DFT results

Crystal  Symmetry  System  observed  Method  Remark  Result
CsCr5Se8  C2/m, no. 12  P = 0.5 GPa  -  HSE06  -  largest local spin magnetic moment μ_spin 3.210 μ_B
W2VSe4Te2  P3m1  -1% biaxial strain in the (0001) plane  -  HSE06+D3(BJ)  -  largest local spin magnetic moment μ_spin 1.419 μ_B
MnTiBr6  R-3, no. 148  -  -  TASK  -  largest local spin magnetic moment μ_spin 4.516 μ_B
BiTiF6  R-3, no. 148  -  -  HSE06  -  largest local spin magnetic moment μ_spin 0.908 μ_B
molybdenum(IV) bromide  C2/m, no. 12  uniaxially strained by -0.8% along [001]  -  HISS  -  largest local spin magnetic moment μ_spin 0.939 μ_B
CrTlOCl4  C2, no. 5  at the lattice parameters of MoTlOCl4  -  r²SCAN+rVV10  -  largest local spin magnetic moment μ_spin 1.245 μ_B
MnPdO4  C2/m, no. 12  -  -  vdW-DF2  -  largest local spin magnetic moment μ_spin 2.708 μ_B
americium(III) oxybromide  -  sheet, biaxially strained in plane by +1.5%  -  TM  -  largest local spin magnetic moment μ_spin 5.982 μ_B
MnZnF4  Pnc2, no. 30  -  -  PBEsol  not the ground state  largest local spin magnetic moment μ_spin 4.315 μ_B
Na2Li2MoO4  C2/m, no. 12  -  -  HSE06  -  largest local spin magnetic moment μ_spin 1.264 μ_B
Cs3RbRhO4  Cm, no. 8  +1.8% shear deformation between [010] and [100]  -  HSE06  -  largest local spin magnetic moment μ_spin 1.705 μ_B; total energy per atom referenced to zero strain 0.230 meV atom⁻¹; shear stress σ_s 0.159 GPa
VPtSe3Te  Cm, no. 8  +3% equibiaxial strain in (100), other strain components zero  -  HSE06+D3(BJ)  -  largest local spin magnetic moment μ_spin 1.422 μ_B
Fe-langasite Sr3Fe3Si2NbO14  -  ferromagnetic alignment  Sr3Fe3Si2NbO14 (P321): ordered moment 3.87 μB (for Fe, 1.8 K, neutron powder diffraction)  PBEsol  doubtful: differences from other cells or methods may come from unequal k-meshes, smearings or other settings  largest local spin magnetic moment μ_spin 3.549 μ_B
alpha-nickel(II) molybdate  -  (100) in-plane biaxial strain of +2.4%  unstrained NiMoO4 (C2/m): ordered moment 1.62 μB (for Ni, 1.5 K, neutron powder diffraction)  r2SCAN  -  largest local spin magnetic moment μ_spin 1.669 μ_B; total energy per atom referenced to zero strain 9.456 meV atom⁻¹; average in-plane stress (tensile positive) 5.082 GPa
lead nickel tungstate  C2/m, no. 12  -  -  TASK  -  largest local spin magnetic moment μ_spin 1.728 μ_B
Na2PbMnP2O8  P-3m1, no. 164  -  -  r2SCAN  -  largest local spin magnetic moment μ_spin 4.564 μ_B
C14H24CoN2O15P4  C2/c, no. 15  -  -  r²SCAN+rVV10  -  largest local spin magnetic moment μ_spin 2.657 μ_B
V2MoSe6  P-6m2, no. 187  -  -  rev-vdW-DF2  -  largest local spin magnetic moment μ_spin 0.834 μ_B
VPt2S6  R-3, no. 148  AFM, alternating (10-10) planes  -  LDA  -  largest local spin magnetic moment μ_spin 1.065 μ_B
Cu2MnSiS3Se  Cm, no. 8  P = 5 GPa  -  PBEsol  -  largest local spin magnetic moment μ_spin 4.040 μ_B
melilite-type Ba2CuGe2O7  -  -  -  r²SCAN0  -  largest local spin magnetic moment μ_spin 0.812 μ_B
NiFe2Se4  C2/m, no. 12  -  -  HSE06  doubtful  largest local spin magnetic moment μ_spin 3.274 μ_B
VSnS3Se  Ima2, no. 46  -  -  HSE06  doubtful: the run may have ended in a false, metastable or unconverged electronic or spin state  largest local spin magnetic moment μ_spin 1.456 μ_B
UPO  P4/nmm, no. 129  -  -  BEEF-vdW  -  largest local spin magnetic moment μ_spin 2.359 μ_B
manganese(II) carbodiimide  R-3m, no. 166  -  -  vdW-DF-C09  -  largest local spin magnetic moment μ_spin 4.351 μ_B
U3O8  Cmmm  started as C222  -  OFR2  -  largest local spin magnetic moment μ_spin 0.762 μ_B; relative energy E_rel (reference: Cmmm structure) 0.00 meV atom⁻¹
Ca2CoZnO2S2  P3m1  -  -  PBEsol+SOC  -  largest local spin magnetic moment μ_spin 2.327 μ_B; maximum magnitude of the site-projected orbital moment 0.141 μ_B
SrMnSn  P4/nmm, no. 129  P = 2 GPa  -  HSE06  -  largest local spin magnetic moment μ_spin 4.300 μ_B
Fe7GaN2  P4/mmm, no. 123  -  -  HSE06  -  largest local spin magnetic moment μ_spin 3.031 μ_B
Sr2Fe2OSe2F2  I4/mmm, no. 139  ferromagnetic  -  AM05+U  -  largest local spin magnetic moment μ_spin 3.649 μ_B
LaNiO6Br  P312  -  -  LDA+U  not the ground state  largest local spin magnetic moment μ_spin 1.744 μ_B
AcFeO6Br  P312, no. 149  -  -  HSE06  -  largest local spin magnetic moment μ_spin 1.965 μ_B